Computed values

We ran rigid-ion Morse (force field) on MgZnO2 (Cm) and found that its polycrystalline shear modulus in the Voigt-Reuss-Hill approximation is 34.08 GPa, its E_Hill is 94.22 GPa, its ν_VRH is 0.382, its longitudinal sound velocity v_l (polycrystalline) is 6.477 km s⁻¹, its transverse sound velocity v_t of the polycrystalline aggregate is 2.827 km s⁻¹ and its θ_D from elastic constants is 416.9 K.
When rhombohedral potassium yttrium fluoride (KYF4) (R-3m) is calculated with PET-MAD-S 1.6 (machine-learned potential), the polycrystalline shear modulus in the Voigt-Reuss-Hill approximation is 30.16 GPa, the E_Hill is 76.86 GPa, the single-crystal elastic constant C11 is 112.3 GPa, the single-crystal elastic constant C12 is 51.46 GPa, the single-crystal elastic constant C13 is 29.60 GPa and the single-crystal elastic constant C33 is 79.26 GPa.
We ran MACE-MPA-0 (machine-learned potential) on orthorhombic Li2AgBi intermetallic (Cmcm) and found that its polycrystalline shear modulus in the Voigt-Reuss-Hill approximation is 14.68 GPa, its E_Hill is 37.75 GPa, its ν_VRH is 0.286, its longitudinal sound velocity v_l (polycrystalline) is 2.783 km s⁻¹, its transverse sound velocity v_t of the polycrystalline aggregate is 1.523 km s⁻¹ and its θ_D from elastic constants is 181.3 K.
When trigonal ZrSSe (P3m1) is calculated with PBE+D3(BJ), the polycrystalline shear modulus in the Voigt-Reuss-Hill approximation is 27.43 GPa, the E_Hill is 66.59 GPa, the single-crystal elastic constant C11 is 124.7 GPa, the single-crystal elastic constant C12 is 25.27 GPa and the single-crystal elastic constant C13 is 9.85 GPa.
We ran PET-OMat-S (machine-learned potential) on trigonal CoRhAsBi (P3m1) and found that its polycrystalline shear modulus in the Voigt-Reuss-Hill approximation is 31.38 GPa, its E_Hill is 86.71 GPa, its single-crystal elastic constant C11 is 150.6 GPa, its single-crystal elastic constant C12 is 104.6 GPa, its single-crystal elastic constant C13 is 106.5 GPa and its single-crystal elastic constant C33 is 162.2 GPa.
When hexagonal scandium vanadium indium carbide (ScVInC) (P-6m2) is calculated with PET-OMat-S (machine-learned potential), the polycrystalline shear modulus in the Voigt-Reuss-Hill approximation is 64.62 GPa, the E_Hill is 160.3 GPa, the single-crystal elastic constant C11 is 199.3 GPa, the single-crystal elastic constant C12 is 68.79 GPa, the single-crystal elastic constant C13 is 48.89 GPa and the single-crystal elastic constant C33 is 195.6 GPa.
When ZnCr2O4 (I41/amd) is calculated with rigid-ion Morse (force field) (remark: doubtful), the polycrystalline shear modulus in the Voigt-Reuss-Hill approximation is 78.74 GPa, the E_Hill is 208.4 GPa, the ν_VRH is 0.324, the longitudinal sound velocity v_l (polycrystalline) is 7.546 km s⁻¹, the transverse sound velocity v_t of the polycrystalline aggregate is 3.854 km s⁻¹ and the θ_D from elastic constants is 588.1 K.
We ran MACE-MPA-0 (machine-learned potential) on IrPtCoAl3 (P4mm) (remark: doubtful: it relaxed to a cell whose proportions differ from the given one's by over 8%) and found that its polycrystalline shear modulus in the Voigt-Reuss-Hill approximation is 66.49 GPa, its E_Hill is 180.9 GPa, its single-crystal elastic constant C11 is 287.0 GPa, its single-crystal elastic constant C12 is 166.0 GPa, its single-crystal elastic constant C13 is 200.8 GPa and its single-crystal elastic constant C33 is 237.8 GPa.
When trigonal copper scandium gallium oxide (Cu2ScGaO4) (P-3m1) is calculated with PBEsol, the polycrystalline shear modulus in the Voigt-Reuss-Hill approximation is 50.12 GPa, the E_Hill is 135.6 GPa, the single-crystal elastic constant C44 is 22.88 GPa, the transverse sound velocity v_t of the polycrystalline aggregate is 3.052 km s⁻¹ and the θ_D from elastic constants is 448.9 K.
When cubic cesium sodium gallium fluoride (Cs2NaGaF6) (Fm-3m) is calculated with PBE, the polycrystalline shear modulus in the Voigt-Reuss-Hill approximation is 15.91 GPa, the E_Hill is 41.41 GPa, the single-crystal elastic constant C11 is 47.60 GPa, the single-crystal elastic constant C12 is 28.36 GPa and the single-crystal elastic constant C44 is 22.28 GPa.
When cubic barium titanium rhenium oxide (Ba2TiReO6) (Fm-3m) is calculated with MACE-MPA-0 (machine-learned potential), the polycrystalline shear modulus in the Voigt-Reuss-Hill approximation is 76.52 GPa, the E_Hill is 198.4 GPa, the single-crystal elastic constant C11 is 265.2 GPa, the single-crystal elastic constant C12 is 111.3 GPa, the single-crystal elastic constant C44 is 76.25 GPa and the ν_VRH is 0.297.
We ran SevenNet-l3i5 (machine-learned potential) on SiGeP2O (P21) and found that its polycrystalline shear modulus in the Voigt-Reuss-Hill approximation is 21.07 GPa, its E_Hill is 48.87 GPa, its ν_VRH is 0.160, its longitudinal sound velocity v_l (polycrystalline) is 4.006 km s⁻¹, its transverse sound velocity v_t of the polycrystalline aggregate is 2.550 km s⁻¹ and its θ_D from elastic constants is 316.7 K.
We ran PBEsol on cubic HfO2 (Fm-3m) and found that its polycrystalline shear modulus in the Voigt-Reuss-Hill approximation is 120.6 GPa, its E_Hill is 315.3 GPa and its ΔE relative to P21/c is 69.45 meV/atom. Experimentally, HfO2 (P21/c) has a shear modulus of 109.2 GPa (powder, sonic resonance at room temperature). Experimentally, HfO2 (monoclinic, P21/c) has a Young's modulus of 246 GPa (ceramic, 298 K).
When rhombohedral magnesium zinc selenide (Mg5ZnSe6) (R3) is calculated with SevenNet-l3i5 (machine-learned potential), the polycrystalline shear modulus in the Voigt-Reuss-Hill approximation is 17.50 GPa, the E_Hill is 46.62 GPa, the single-crystal elastic constant C11 is 71.35 GPa, the single-crystal elastic constant C12 is 37.13 GPa, the single-crystal elastic constant C13 is 30.88 GPa and the single-crystal elastic constant C33 is 75.22 GPa.
When tetragonal hafnium vanadium nitride (HfVN2) (P4/mmm) is calculated with MACE-MPA-0 (machine-learned potential), the polycrystalline shear modulus in the Voigt-Reuss-Hill approximation is 106.0 GPa, the E_Hill is 277.0 GPa, the single-crystal elastic constant C11 is 406.6 GPa, the single-crystal elastic constant C12 is 177.5 GPa, the single-crystal elastic constant C13 is 144.4 GPa and the single-crystal elastic constant C33 is 406.5 GPa.
When trigonal strontium zirconium titanium oxide (Sr3ZrTi2O9) (P-3m1) is calculated with rigid-ion Morse (force field), the polycrystalline shear modulus in the Voigt-Reuss-Hill approximation is 92.40 GPa, the E_Hill is 234.7 GPa, the single-crystal elastic constant C11 is 297.7 GPa, the single-crystal elastic constant C12 is 110.1 GPa, the single-crystal elastic constant C13 is 102.3 GPa and the single-crystal elastic constant C33 is 307.3 GPa.
We ran SevenNet-l3i5 (machine-learned potential) on monoclinic ordered NaTa0.5Nb0.5O3 (Pm) and found that its polycrystalline shear modulus in the Voigt-Reuss-Hill approximation is 34.16 GPa, its E_Hill is 95.27 GPa, its ν_VRH is 0.395, its longitudinal sound velocity v_l (polycrystalline) is 6.043 km s⁻¹, its transverse sound velocity v_t of the polycrystalline aggregate is 2.522 km s⁻¹ and its θ_D from elastic constants is 362.5 K.
We ran PET-MAD-S 1.6 (machine-learned potential) on HfZr4Ti3Si8 (Pm) and found that its polycrystalline shear modulus in the Voigt-Reuss-Hill approximation is 91.72 GPa and its E_Hill is 223.7 GPa.
When hexagonal Hf3Si3N8 (P-6) is calculated with MACE-MPA-0 (machine-learned potential), the polycrystalline shear modulus in the Voigt-Reuss-Hill approximation is 18.65 GPa, the E_Hill is 53.58 GPa, the single-crystal elastic constant C11 is 166.4 GPa, the single-crystal elastic constant C12 is 155.9 GPa, the single-crystal elastic constant C13 is 91.60 GPa and the single-crystal elastic constant C33 is 251.4 GPa.
We ran PET-MAD-S 1.6 (machine-learned potential) on trigonal ZrSiC2 (P3m1) (remark: doubtful: the cell is unstable against strain in DFT) and found that its polycrystalline shear modulus in the Voigt-Reuss-Hill approximation is 82.19 GPa, its E_Hill is 211.4 GPa, its single-crystal elastic constant C11 is 298.2 GPa, its single-crystal elastic constant C12 is 88.05 GPa, its single-crystal elastic constant C13 is 88.29 GPa and its single-crystal elastic constant C33 is 362.2 GPa.
When cubic titanium arsenide (TiAs) (Fm-3m) is calculated with PET-MAD-S 1.6 (machine-learned potential), the polycrystalline shear modulus in the Voigt-Reuss-Hill approximation is 71.97 GPa, the E_Hill is 177.4 GPa, the single-crystal elastic constant C11 is 266.5 GPa, the single-crystal elastic constant C12 is 32.46 GPa and the single-crystal elastic constant C44 is 51.42 GPa.
We ran PET-OMat-S (machine-learned potential) on monoclinic ordered Sn0.5Ge0.5S (Cm) and found that its polycrystalline shear modulus in the Voigt-Reuss-Hill approximation is 19.36 GPa, its E_Hill is 48.85 GPa, its ν_VRH is 0.261, its longitudinal sound velocity v_l (polycrystalline) is 3.635 km s⁻¹, its transverse sound velocity v_t of the polycrystalline aggregate is 2.066 km s⁻¹ and its θ_D from elastic constants is 239.1 K.
We ran MACE-MPA-0 (machine-learned potential) on trigonal Al3NPAs (P3m1) and found that its polycrystalline shear modulus in the Voigt-Reuss-Hill approximation is 33.65 GPa, its E_Hill is 90.41 GPa, its single-crystal elastic constant C11 is 127.5 GPa, its single-crystal elastic constant C12 is 68.98 GPa, its single-crystal elastic constant C13 is 69.17 GPa and its single-crystal elastic constant C33 is 219.7 GPa.
When trigonal Se is calculated with MS2, the polycrystalline shear modulus in the Voigt-Reuss-Hill approximation is 6.56 GPa, the E_Hill is 16.39 GPa, the single-crystal elastic constant C11 is 9.42 GPa, the single-crystal elastic constant C12 is 3.20 GPa and the single-crystal elastic constant C13 is 10.69 GPa. Experiment gives Se (P3121) a shear modulus of 6.46 GPa (gray), a Young's modulus of 24 GPa, a C11 of 18.7 GPa (hexagonal, single crystal, 300 K), a C12 of 6.6 GPa (single crystal) and a C13 of 25.2 GPa (trigonal, single crystal, 298 K).
We ran PET-OMat-S (machine-learned potential) on cubic SrZrO3 and found that its polycrystalline shear modulus in the Voigt-Reuss-Hill approximation is 88.96 GPa, its E_Hill is 223.4 GPa, its single-crystal elastic constant C11 is 309.7 GPa, its single-crystal elastic constant C12 is 73.82 GPa, its single-crystal elastic constant C44 is 73.57 GPa and its ν_VRH is 0.256. In the lab, SrZrO3 (Pnma) shows a Poisson's ratio of 0.25. In the lab, SrZrO3 (perovskite, Pnma) shows a Young's modulus of 170 GPa.
When cubic TiWNi4 intermetallic (F-43m) is calculated with PET-OMat-S (machine-learned potential), the polycrystalline shear modulus in the Voigt-Reuss-Hill approximation is 95.72 GPa, the E_Hill is 248.9 GPa, the single-crystal elastic constant C11 is 315.7 GPa, the single-crystal elastic constant C12 is 153.1 GPa, the single-crystal elastic constant C44 is 106.7 GPa and the ν_VRH is 0.300.
When InScMn2O6 (P-3m1) is calculated with MACE-MPA-0 (machine-learned potential), the polycrystalline shear modulus in the Voigt-Reuss-Hill approximation is 61.50 GPa, the E_Hill is 163.8 GPa, the single-crystal elastic constant C11 is 228.4 GPa, the single-crystal elastic constant C12 is 153.1 GPa, the single-crystal elastic constant C13 is 109.9 GPa and the single-crystal elastic constant C33 is 253.5 GPa.
We ran r²SCAN+D3(BJ) on indium phosphide (InP) and found that its polycrystalline shear modulus in the Voigt-Reuss-Hill approximation is 34.71 GPa, its E_Hill is 89.55 GPa, its single-crystal elastic constant C11 is 100.7 GPa, its single-crystal elastic constant C12 is 56.17 GPa and its single-crystal elastic constant C44 is 46.77 GPa. In the lab, it shows a shear modulus of 36.5 GPa (zincblende, isotropic polycrystal average), a Young's modulus of 89 GPa, a C11 of 101.1 GPa, a C12 of 57.6 GPa (single crystal, 298 K) and a C44 of 46 GPa.
When rhombohedral AuGaSeTe (R3m) is calculated with SevenNet-0 (machine-learned potential), the polycrystalline shear modulus in the Voigt-Reuss-Hill approximation is 8.73 GPa, the E_Hill is 24.59 GPa, the single-crystal elastic constant C11 is 69.05 GPa, the single-crystal elastic constant C12 is 49.20 GPa, the single-crystal elastic constant C13 is 29.78 GPa and the single-crystal elastic constant C33 is 54.48 GPa.
When beta-Ge3N4 is calculated with PBEsol, the polycrystalline shear modulus in the Voigt-Reuss-Hill approximation is 80.03 GPa, the E_Hill is 210.2 GPa, the single-crystal elastic constant C11 is 297.0 GPa, the single-crystal elastic constant C12 is 157.6 GPa and the single-crystal elastic constant C13 is 93.48 GPa. Experimentally, Ge3N4 (γ, spinel, Fd-3m) has a shear modulus of 141 GPa (nanoindentation).
We ran MACE-MPA-0 (machine-learned potential) on tetragonal HfGeO4 (I41md) and found that its polycrystalline shear modulus in the Voigt-Reuss-Hill approximation is 92.66 GPa, its E_Hill is 238.3 GPa, its single-crystal elastic constant C11 is 356.1 GPa, its single-crystal elastic constant C12 is 20.34 GPa, its single-crystal elastic constant C13 is 135.3 GPa and its single-crystal elastic constant C33 is 423.8 GPa.
When cubic barium magnesium germanide (BaMgGe) (F-43m) is calculated with LDA, the polycrystalline shear modulus in the Voigt-Reuss-Hill approximation is 10.96 GPa, the E_Hill is 29.93 GPa, the single-crystal elastic constant C11 is 77.05 GPa, the single-crystal elastic constant C12 is 17.02 GPa, the single-crystal elastic constant C44 is 4.70 GPa and the ν_VRH is 0.365.